Computed values

Q: What does DFT-r2SCAN give for YFe6Ga6 [Immm]?
A: The electronic DOS in a window of about ±0.4 eV centered on the Fermi energy is 0.490 states/eV per atom, the near-E_F spin polarization is -4.02 % and the max. atomic spin moment m_s is 2.481 Bohr magnetons.
As measured, YFe6Ga6 (alloy, I4/mmm) has an ordered moment of 1.68 μB (for Fe, 15 K, neutron powder diffraction).

Q: What does DFT-PBEsol give for Zr substituting for Sc (5-fold site) in Sc8Ru2Al [Cm] (1 in 24)?
A: The electronic DOS in a window of about ±0.4 eV centered on the Fermi energy is 0.908 states/eV per atom.

Task: estimate the DFT-HSE06 result for TaWN2 [Cmc21].
Answer: electronic DOS in a window of about ±0.4 eV centered on the Fermi energy 0.348 states/eV per atom

Q: What does DFT-r2SCAN give for Vac_Sn[0] in CaLa2CSn [P4/mmm] (30 atoms/cell)?
A: The electronic DOS in a window of about ±0.4 eV centered on the Fermi energy is 0.388 states/eV per atom.

Task: estimate the DFT-HSE06 result for Ta2NbMoSe8 [Imm2].
Answer: electronic DOS in a window of about ±0.4 eV centered on the Fermi energy 0.455 states/eV per atom

Task: estimate the DFT-HSE06 result for Os_Fe in CaRuFeSi2 [I-4m2] (substitution level 1/5).
Answer: electronic DOS in a window of about ±0.4 eV centered on the Fermi energy 0.381 states/eV per atom

Q: What does DFT-HSE06 give for Zr_Ta (site 2 of 2) in TaNb3P4 [Cm] (substitution level 1/4) (remark: doubtful: the average over energy may be far from the value at the Fermi level itself, and can even change the other way)?
A: The electronic DOS in a window of about ±0.4 eV centered on the Fermi energy is 0.208 states/eV per atom.

Q: What does DFT-HSE06 give for Zr_Ti in TiW7 [P-4m2] (substitution level 1/4)?
A: The electronic DOS in a window of about ±0.4 eV centered on the Fermi energy is 0.520 states/eV per atom.